First-principles data

ordered Mg0.5Zn0.5O in P3m1, (11-20) slab, slab thickness = 9.8 Å | PBE | ionisation energy 5.47 eV
Sc2Te3 in R-3m, 2D form, 2L | LDA | ionisation energy 5.39 eV
YScN2 in P4/nmm, (100) slab, slab thickness = 8.4 Å | r²SCAN | ionisation energy 2.78 eV
PbTe, (001) film, about 10 Å thick | LDA | ionisation energy 4.75 eV
4H-SiC, (10-10) slab, 5.3-Å-thick slab passivated with hydrogen | RPBE+D3 | ionisation energy 5.05 eV
rutile SnO2, (001) slab, slab thickness = 9.6 Å | PW91 | ionisation energy 6.63 eV [experimental value: SnO2 (P42/mnm): ionisation energy = 8.6 eV]
Bi3SbSe6, neutral Se vacancy (site 1 of 6) in a sheet, 20-atom cell | PBE+D3(BJ) (remark: doubtful) | ionisation energy 5.17 eV
Bi2Sb2S3Te3 in Cm, sheet, 1 layer | PBE+D3(BJ) | ionisation energy 5.44 eV
InGaS2 in R3m, sheet, 4 layers | LDA (remark: doubtful) | ionisation energy 6.37 eV
HfSSe in P3m1, 2D form, 3L | LDA (remark: doubtful) | ionisation energy 5.83 eV
rock-salt BaTe in Fm-3m, (110) surface, 10.0 Å film | HSE06 | ionisation energy 4.55 eV [experimental value: BaTe (cubic, Fm-3m): ionisation energy = 4.8 eV (298 K, photoelectric threshold)]
ordered Sn0.5Ge0.5O2 in P-42_1m, (100) slab, slab thickness = 9.2 Å | PBEsol | ionisation energy 7.98 eV
CsRbSe in P4/nmm, (100) slab, slab thickness = 5.7 Å | PBEsol | ionisation energy 3.04 eV
Janus PtSSe, 2D form, 2L | LDA (remark: doubtful) | ionisation energy 5.79 eV
AlCl3, 2D form | LAK | ionisation energy 8.42 eV
chalcopyrite AgGaS2, (110) slab, slab thickness = 8.2 Å | r²SCAN | ionisation energy 6.20 eV
AlAs, slab cut parallel to the (110) plane, around 10 Å in thickness | rSCAN | ionisation energy 5.66 eV
NaNbO3 in R3c, (11-20) slab, slab thickness = 5.5 Å | PBEsol | ionisation energy 5.82 eV
Ge, (001) slab, 7.1-Å-thick slab passivated with hydrogen | LDA | ionisation energy 4.73 eV
zinc-blende GaSb in F-43m, (110) surface, 12.8 Å film | LDA | ionisation energy 4.65 eV [experimental value: ionisation energy = 4.91 eV ((110) face)]
ordered GaTe0.5Se0.5 in R3m, 2D form, layer count 1 | LDA (remark: doubtful) | ionisation energy 5.27 eV
ordered PbS0.8Se0.2 in I4/mmm, (100) slab, slab thickness = 4.2 Å | vdW-DF-C09 | ionisation energy 4.77 eV
WMoS3Se in Cm, sheet, 1 layer | vdW-DF-cx (remark: doubtful) | ionisation energy 5.92 eV
3R-MoTe2, 2D form, 2L | HSE06@PBE (remark: doubtful) | ionisation energy 4.88 eV [experimental value: MoTe2 (P63/mmc): ionisation energy = 4.9 eV ((0001) face, photoemission)]